First-principles data

According to BEEF-vdW, Co2NiAg (space group P2_1/m) has a total magnetic moment per atom of 0.96 μ_B/atom.

At the r²SCAN level, UCu2Si2 (space group P4/nmm) shows a total magnetic moment per atom of 0.49 μ_B/atom. Experimentally, UCu2Si2 (I4/mmm) has a saturation moment per atom of 0.35 μB (single crystal, 2 K, magnetisation).

According to OFR2, anti-ThCr2Si2-type Er2BiO2 (space group I4/mmm) (at 2.5 GPa) has a total magnetic moment per atom of 1.14 μ_B/atom.

At the HSE06 level, ZnCuMo2O8 (space group P-1) (at 16 GPa) shows a total magnetic moment per atom of 0.08 μ_B/atom.

At the mTASK level, Ru2FeNiAl4 (space group P4mm) shows a total magnetic moment per atom of 0.31 μ_B/atom.

According to HISS, La2YMn4Sn4 (space group Immm) (at 4 GPa) (remark: not the ground state) has a total magnetic moment per atom of 1.59 μ_B/atom.

According to r²SCAN, AlVTa2O8 (space group I-4) has a total magnetic moment per atom of 0.17 μ_B/atom.

At the LDA level, CoPtNi (space group P3m1) shows a total magnetic moment per atom of 0.89 μ_B/atom.

According to PBEsol, fct CoPt (-1.5% isotropic strain within the (001) plane) has a total magnetic moment per atom of 1.08 μ_B/atom. When unstrained CoPt (P4/mmm) is measured, the net moment is 1.2 μB/atom.

According to r2SCAN-L, Sr2SnRuO6 (space group C2/m) has a total magnetic moment per atom of 0.20 μ_B/atom.

At the HSEsol level, Ba2CoZnO2S2 (space group P3m1) (+2.4% isotropic strain within the (0001) plane) shows a total magnetic moment per atom of 0.38 μ_B/atom.

At the rMS-RPBEl level, MnN2Se2 (space group C2/m) (spins parallel) shows a total magnetic moment per atom of 0.58 μ_B/atom.